Relaxed structures from a DFT study of anatase TiO2 (I41/amd) with Si on 1.56% of the Ti sites (4.6×10²⁰ cm⁻³); periodic array of neutral dopants, at the undoped r2SCAN lattice

They can include metastable forms, forms that only their symmetry keeps from distorting, and reference structures, such as a clean host or a free molecule. Many lattices were held, and may come from another functional.

A doped cell (128 O, 1 Si and 63 Ti atoms), relaxed in r2SCAN on the undoped crystal's lattice:
192
Lattice="-7.5551 -7.5551 9.58 -7.5551 7.5551 -9.58 7.5551 -7.5551 -9.58" pbc="T T T"
O -0.063 -0.944 -16.029
Ti -1.918 -0.944 -15.604
O -1.911 -2.829 -15.173
O 1.864 -2.824 -15.168
O -1.911 0.941 -15.173
O -1.932 -0.944 -13.619
Ti -1.887 -2.83 -13.179
Ti 1.903 -2.819 -13.172
Ti -1.887 0.941 -13.179
O -3.778 -2.844 -12.767
O 0.003 -2.812 -12.767
O -3.778 0.956 -12.767
O 1.897 -2.858 -11.177
O -5.668 -2.824 -11.191
O -1.887 -2.824 -11.191
O -5.668 0.935 -11.191
O -1.887 0.935 -11.191
O -5.665 4.722 -11.189
Ti -0.001 -6.608 -10.778
Ti -3.778 -2.833 -10.782
Ti 0.003 -2.832 -10.781
Ti -3.778 0.944 -10.782
O -3.778 -4.721 -10.372
O -0.005 -4.72 -10.372
O -3.778 -0.944 -10.371
O 0.015 -0.944 -10.371
O -3.778 2.832 -10.372
O 3.778 -4.785 -10.316
O -7.561 -6.608 -8.795
O -3.778 -6.61 -8.793
O 0.006 -6.608 -8.795
O -7.554 -2.833 -8.791
O -3.778 -2.833 -8.791
O -0.001 -2.833 -8.791
O -7.554 0.944 -8.791
O -3.778 0.945 -8.791
O -7.561 4.719 -8.795
O 3.778 -6.705 -8.678
Ti 3.778 -4.813 -8.357
Ti -7.554 -4.721 -8.382
Ti -3.778 -4.722 -8.384
Ti -0.001 -4.721 -8.382
Ti -7.555 -0.944 -8.381
Ti -3.778 -0.944 -8.382
Ti 0 -0.944 -8.381
Ti -7.554 2.832 -8.382
Ti -3.778 2.833 -8.384
Ti -7.647 6.611 -8.408
O 1.983 -8.499 -8.087
O 5.572 -8.499 -8.087
O -5.68 -8.499 -7.978
O -1.875 -8.499 -7.978
O -5.666 -4.72 -7.974
O -1.889 -4.72 -7.974
O 1.886 -4.728 -7.97
O -5.666 -0.944 -7.974
O -1.889 -0.944 -7.974
O -5.666 2.832 -7.974
O 3.778 -8.499 -6.607
O -3.778 -8.499 -6.394
O 0.063 -8.499 -6.449
O -7.553 -4.717 -6.393
O -3.778 -4.737 -6.394
O -0.002 -4.717 -6.393
O 3.778 -4.716 -6.38
O -7.554 -0.944 -6.393
O -3.778 -0.944 -6.394
O -0.001 -0.944 -6.393
O -7.553 2.828 -6.393
O -3.778 2.848 -6.394
Ti -5.678 -8.499 -6.036
Ti -1.877 -8.499 -6.036
Ti 1.918 -8.499 -6.024
Ti -9.441 -4.721 -5.987
Ti -5.665 -4.725 -5.984
Ti -1.89 -4.725 -5.984
Ti 1.886 -4.721 -5.987
Ti -9.443 -0.944 -5.985
Ti -5.666 -0.944 -5.983
Ti -1.889 -0.944 -5.983
Ti -9.441 2.833 -5.987
Ti -5.665 2.836 -5.984
O -1.864 -10.38 -5.588
O 1.911 -10.385 -5.593
O -5.691 -6.619 -5.588
O -1.864 -6.619 -5.588
O 1.911 -6.614 -5.593
O -9.444 -2.832 -5.576
O -5.657 -2.834 -5.573
O -1.898 -2.834 -5.573
O 1.889 -2.832 -5.576
O -9.444 0.943 -5.576
O -5.657 0.946 -5.573
O -1.898 0.946 -5.573
O -5.66 -8.499 -4.01
O -1.895 -8.499 -4.01
O 1.932 -8.499 -4.039
O -9.431 -4.728 -4.001
O -5.646 -4.725 -3.998
O -1.909 -4.725 -3.998
O 1.876 -4.728 -4.001
O -9.436 -0.944 -3.994
O -5.678 -0.944 -3.998
O -1.878 -0.944 -3.998
O -9.431 2.839 -4.001
O -5.646 2.836 -3.998
Ti -1.903 -10.374 -3.592
Ti 1.887 -10.385 -3.599
Ti -5.652 -6.625 -3.592
Ti -1.903 -6.625 -3.592
Ti 1.887 -6.614 -3.599
Ti -9.442 -2.835 -3.592
Ti -5.663 -2.835 -3.586
Ti -1.892 -2.835 -3.586
Ti 1.887 -2.835 -3.592
Ti -9.442 0.946 -3.592
Ti -5.663 0.946 -3.586
Ti -1.892 0.946 -3.586
O -3.778 -10.382 -3.175
O -0.003 -10.368 -3.187
O -7.552 -6.631 -3.187
O -3.778 -6.617 -3.175
O -0.003 -6.631 -3.187
O -11.333 -2.841 -3.191
O -7.549 -2.846 -3.184
O -0.006 -2.846 -3.184
O -11.333 0.953 -3.191
O -7.549 0.957 -3.184
O -3.778 -2.79 -3.146
O -3.778 0.902 -3.146
O -1.897 -10.413 -1.597
O -5.658 -6.586 -1.597
O -1.897 -6.586 -1.597
O -9.445 -2.833 -1.609
O -5.663 -2.81 -1.592
O -1.892 -2.81 -1.592
O -13.22 0.944 -1.609
O -9.445 0.944 -1.609
O -5.663 0.922 -1.592
O -1.892 0.922 -1.592
Ti 0.001 -14.163 -1.198
Ti -0.003 -10.387 -1.201
Ti -7.552 -6.612 -1.201
Ti -0.003 -6.612 -1.201
Ti -11.333 -2.834 -1.2
Ti -7.556 -2.836 -1.198
Ti -3.778 -2.804 -1.161
Ti 0.001 -2.836 -1.198
Ti -11.333 0.945 -1.2
Ti -3.778 0.915 -1.161
Ti -3.778 -10.4 -1.149
Ti -3.778 -6.599 -1.149
O 0.005 -12.275 -0.792
O -3.778 -8.499 -0.791
O -0.015 -8.499 -0.791
O -7.56 -4.724 -0.792
O 0.005 -4.724 -0.792
O -11.333 -0.944 -0.793
O -7.561 -0.944 -0.805
O 0.006 -0.944 -0.805
O -3.778 -4.659 -0.736
O -3.778 -0.944 -0.578
O -3.778 -10.402 0.793
O -7.557 -6.611 0.789
O -3.778 -6.597 0.793
O -11.333 -2.833 0.787
O -7.549 -2.836 0.785
O -3.778 -2.739 0.902
Ti -3.778 -8.499 1.202
Ti -7.556 -4.723 1.197
Ti -3.778 -4.63 1.223
Ti -11.333 -0.944 1.193
Ti -7.464 -0.944 1.172
Si -3.778 -0.944 1.197
O -1.886 -12.283 1.61
O -5.667 -8.499 1.608
O -1.888 -8.499 1.608
O -9.444 -4.723 1.606
O -5.669 -4.716 1.61
O -1.886 -4.716 1.61
O -3.778 -8.499 3.188
O -7.557 -4.727 3.187
O -3.778 -4.728 3.2
Ti -5.667 -8.499 3.595
Ti -9.445 -4.719 3.596
Ti -5.669 -4.722 3.593
O -5.666 -6.612 4.004
O -5.674 -8.499 5.586
O -9.465 -4.719 5.582
O -5.679 -4.716 5.579
Ti -5.668 -6.609 5.987
O -7.561 -6.598 6.396
